{"compound": "CoNi2Li", "space_group": "P4/mmm", "method": "MS2", "volume [Å3/atom]": 10.9}
{"compound": "SrPbPCl", "space_group": "Pmm2", "method": "rVV10", "volume [Å3/atom]": 38.8}
{"compound": "Ba2CrNbO6", "space_group": "Fm-3m", "system": "-0.8% [111] uniaxial strain", "method": "PET-OMat-S (machine-learned potential)", "remark": "not the ground state", "volume [Å3/atom]": 13.6}
{"compound": "C26H10N4", "space_group": "P-1", "system": "pressure: 2 GPa", "method": "rVV10", "remark": "doubtful: the cell isn't fully relaxed", "volume [Å3/atom]": 9.7, "observed": "C26H10N4 (P-1) at ambient pressure: volume 12.45 Å³/atom (100 K, diffraction)"}
{"compound": "titanite-type CaSi2O5", "space_group": "C2/c", "method": "HSE06", "volume [Å3/atom]": 10.1, "observed": "volume 10.00 Å³/atom (diffraction)"}
{"compound": "C3H20N4S10", "space_group": "Fmm2", "method": "r²SCAN+rVV10", "volume [Å3/atom]": 13.5}
{"compound": "Ga4Al4P5As3", "space_group": "Pmm2", "system": "pressure: 4 GPa", "method": "GFN1-xTB (tight binding)", "volume [Å3/atom]": 21.0}
{"compound": "BaSiOSe2", "space_group": "P2_12_12_1", "method": "HSE06", "volume [Å3/atom]": 25.8}